[PBEsol] MgZnO2 in No. 31, biaxially strained by -1% in the (001) plane: orientationally averaged effective hole mass (harmonic average) = 0.839 mₑ, strain energy = 1.638 meV per atom, avg. in-plane stress (+ = tension) = -2.073 GPa
[PBEsol] InGa2AlO6 in No. 8, +3% axial strain in the [010] direction: longest O–neighbour distance in the first coordination sphere = 2.211 Å, mean ε_trans = -0.816 %
[PBE] NbCu2 in No. 181, 3 GPa: DOS near E_F (about ±0.2 eV) = 0.660 states/eV per atom
[PET-OMat-S (machine-learned potential)] Mn3CoPdNi in No. 99: volume per atom = 13 Å³/atom
[PBEsol] AgLiTa2O6 in No. 146, in the NaLiTa2O6 lattice: electron band mass = 0.85 mₑ
[r2SCAN] Ge2SSe in No. 166, 2 GPa: volume per atom = 20 Å³/atom
[r2SCAN] ZrNbN2 in No. 123, -3% axial strain in the [110] direction: volume per atom = 11 Å³/atom
[optB88-vdW] In5N2Sb3 in No. 119, biaxially strained by +1.6% in the (001) plane: DOS near E_F (about ±0.2 eV) = 0.343 states/eV per atom
[BLYP] MoCo2 in No. 227: DOS near E_F (about ±0.2 eV) = 1.668 states/eV per atom, spin polarisation near the Fermi level = -18.88 %, maximum spin magnetic moment on a single atom = 0.559 μ_B
[PBEsol] Be12V in No. 139, biaxially strained by +0.5% in the (001) plane: DOS near E_F (about ±0.4 eV) = 0.232 states/eV per atom, spin polarisation near the Fermi level = -0.09 %, maximum spin magnetic moment on a single atom = 0.347 μ_B, strain energy = 0.352 meV per atom, avg. in-plane stress (+ = tension) = 1.697 GPa
[PBEsol] Ti7C3N4 in No. 160, biaxially strained by -0.75% in the (11-20) plane: DOS near E_F (about ±0.4 eV) = 0.309 states/eV per atom, strain energy = 2.031 meV per atom, avg. in-plane stress (+ = tension) = -4.666 GPa
[rev-vdW-DF2] Ge3BiGaTe6 in R3m, -2.4% biaxial strain in the (0001) plane (remark: doubtful: the average over energy may be far from the value at the Fermi level itself, and can even change the other way): DOS near E_F (about ±0.4 eV) = 0.348 states/eV per atom
[HSE06] HfSn2N4 in No. 6: theoretical lowest direct bandgap = 1.860 eV
[PW91] MgBr2, sheet: CBM depth below vacuum = 2.7 eV
[PBE+D4] body-centered tetragonal In, 2 GPa: DOS near E_F (about ±0.2 eV) = 0.433 states/eV per atom, ⟨v_F⟩ = 15.36 10⁵ m/s, unscreened plasma energy averaged over polarisation directions = 10.98 eV, Drude plasma frequency for light polarized in the basal plane = 11.19 eV, c-axis unscreened plasma energy = 10.54 eV, product of resistivity and electron mean free path, averaged over directions = 6.790 10⁻¹⁶ Ω m²; vs measured: In (I4/mmm) at ambient pressure: plasma energy 10.9 eV (unrestricted Drude plus two-Lorentz fit)
[r2SCAN] SiSn in No. 156: theoretical electronic band gap = 0.5 eV
[AM05] Mg2CdZnO4 in No. 6: volume per atom = 13 Å³/atom
[PBE+D3(BJ)] In2TeSe in Cm: theoretical electronic band gap = 0.2 eV
[PBE+D3(BJ)] W2TaReS8 in No. 187, +1% axial strain in the [11-20] direction: DOS near E_F (about ±0.4 eV) = 0.361 states/eV per atom, spin polarisation near the Fermi level = 12.45 %, maximum spin magnetic moment on a single atom = 0.384 μ_B, strain energy = 0.906 meV per atom, uniaxial stress (tension positive) = 1.597 GPa
[PBEsol] LiLaIn6 in P4/mmm, +3% uniaxial strain along [110]: longest La–neighbour distance in the first coordination sphere = 3.385 Å
[PBEsol+D3] InGa2Al3P6 in Cm, +1.6% uniaxial strain along [001], other dimensions held: theoretical lowest direct bandgap = 1.647 eV
[r2SCAN] Mg3SeTe2 in No. 44: longest Te–neighbour distance in the first coordination sphere = 2.797 Å
[EAM (force field)] PdCuAl2 in P-3m1: volume per atom = 17 Å³/atom
[PBEsol] Co6AsP in C2, -0.5% biaxial strain in the (010) plane: unit-cell edge length a = 12.38 Å, b = 4.405 Å, unit-cell parameter c = 8.730 Å, density = 8.816 g cm⁻³, mean nearest-neighbour distance = 2.228 Å, distance from arsenic to the closest atom in its first coordination shell = 2.258 Å